Calculated properties

Pd2CuSn (space group P2_1/m, no. 11)
functional: DFT (PBEsol)
V/N: 15.2 Å³/atom

ZrRuPdSi2 (space group I-4m2)
functional: DFT (PBE)
crystal density: 7.500 g/cm3
mean nearest-neighbor separation: 2.491 Å
length of lattice vector a: 3.952 Å
unit-cell parameter c: 10.06 Å
average distance from the Pd site to its 4 nearest neighbors: 2.396 Å

MnNiCo2 (space group P4mm, no. 99)
functional: optB88-vdW
remark: doubtful: it includes the strain energy of another functional's geometry
E_form: 0.03 eV/atom

In2SeS (space group P3m1)
functional: HSE06@PBE
calculated minimum direct energy gap: 1.094 eV

LiMg2O4 (space group Imma, no. 74)
functional: DFT (PBEsol)
E_form: -1.57 eV/atom

CsCl-type CsI (space group Pm-3m)
functional: DFT (PBEsol)
crystal density: 4.716 g/cm3
mean nearest-neighbor separation: 3.902 Å
length of lattice vector a: 4.506 Å
average distance from the I site to its 8 nearest neighbors: 3.902 Å
experimental value: density 4.529 g/cm³ (CsCl type, X-ray density), a = 4.56 Å (CsCl type (B2), 298 K)

SnPtS4 (space group P-3m1)
functional: PBE+D3(BJ)
V/N: 20.1 Å³/atom

ordered CoGe0.5Si0.5 (space group P2_1, no. 4), +1.5% shear, axes [001] and [010]
functional: DFT (PBE)
mean nearest-neighbor separation: 2.343 Å
distance from cobalt to the closest atom in its first coordination shell: 2.317 Å
distance from cobalt to the furthest atom in its first coordination sphere: 2.847 Å

galena (PbS) (space group Fm-3m), +1.5% uniaxial strain along [001]
functional: DFT (PBE)
remark: without LO-TO splitting
top zone-centre optical mode: 59 cm⁻¹
experimental value: unstrained PbS (Fm-3m): highest zone-centre phonon 65.04 cm⁻¹ (300 K, zone-centre TO phonon)

W2CuAl5 (space group P4/mmm, no. 123), uniaxial strain ε = +0.8% along [100]
functional: EAM (force field)
V/N: 16.2 Å³/atom

oP10-CrB4
functional: DFT (PBEsol)
calculated bandgap: 0.00 eV

LiRhPtBi (space group F-43m, no. 216), at 6 gigapascals
functional: DFT (PBEsol)
average electron speed at the Fermi level: 3.002 10⁵ m/s

IrSb3 (space group Im-3), -1.6% uniaxial strain along [111]
functional: r2SCAN meta-GGA
V/N: 25.2 Å³/atom
experimental value: unstrained IrSb3 (Im-3): volume 24.76 Å³/atom (diffraction)

BiSb3Se3Te3 (space group Cm)
functional: DFT-LDA
remark: doubtful: it includes the strain energy of another functional's geometry
E_form: -0.15 eV/atom

Mg5Co9P7 (space group P-6)
functional: PET-OMat-S (machine-learned potential)
incompressibility: 150 GPa

LuAu3Al7 (space group R-3c, no. 167), +1% axial strain along [11-20] at fixed cross-section
functional: PET-OMat-S (machine-learned potential)
E_strain: 0.932 meV/atom
σ_uniaxial (tensile > 0): 1.652 GPa